Computed values

According to PBEsol, AuCu3In [Imma] has an enthalpy of formation of -0.04 eV per atom.
According to MACE-MPA-0 (machine-learned potential), LiZnPO4 [I-4] has a K_0 of 63 GPa.
At the PBEsol level, the point defect N_O (3-fold site) in GdNbO4 [C2/c] (1/16 substitution) shows a substitutional energy of 5.38 eV.
At the HISS level, the (1 0 1) face of Ru2CoAl3 [P4/mmm] (d_slab = 5.6 Å) (remark: doubtful: the cells may be in different spin or electronic states, so their differences needn't come from the stated change) shows a mean density of states in a window of roughly ±0.2 eV centred on E_F of 0.447 states/eV per atom.
At the PBEsol level, the (0 1 0) face of Sr3RuC4 [C2/m] (d_slab = 5.6 Å) shows a mean density of states in a window of roughly ±0.2 eV centred on E_F of 0.495 states/eV per atom.
At the r2SCAN level, Rb2PdO2 [Cmc21] shows an average electron effective mass of 2.38 m₀.
At the r2SCAN+D3(BJ)-ATM level, the (11-20) surface of Mg2Cd2Se3Te [R3m] (4.3 Å film) (remark: doubtful: it includes the strain energy of another functional's geometry) shows a surface energy of 0.41 J/m².
According to rev-vdW-DF2, a sheet of HfNbSnS6 [P312] (2 layers) has a cleavage energy E_cl of 0.32 J/m².
According to r2SCAN+rVV10, the point defect V_Pd^{0} in Ba8Pt3Pd2 [C2/m] (supercell size: 26 atoms) has a mean density of states in a window of roughly ±0.4 eV centred on E_F of 0.537 states/eV per atom.
According to r2SCAN, the point defect S_O in ilmenite CdSnO3 (1/24 substitution) has a substitutional energy of 2.80 eV.
According to HSEsol, the (1 0 0) face of Zr3NbBi [C2/m] (d_slab = 10.9 Å) has a theoretical VBM–CBM gap of 0.00 eV.
According to HSE06, rhombohedral LaGaO3 [R-3c] has a theoretical VBM–CBM gap of 5.50 eV. In experiments on LaGaO3 (Pnma), the band gap is 4.4 eV.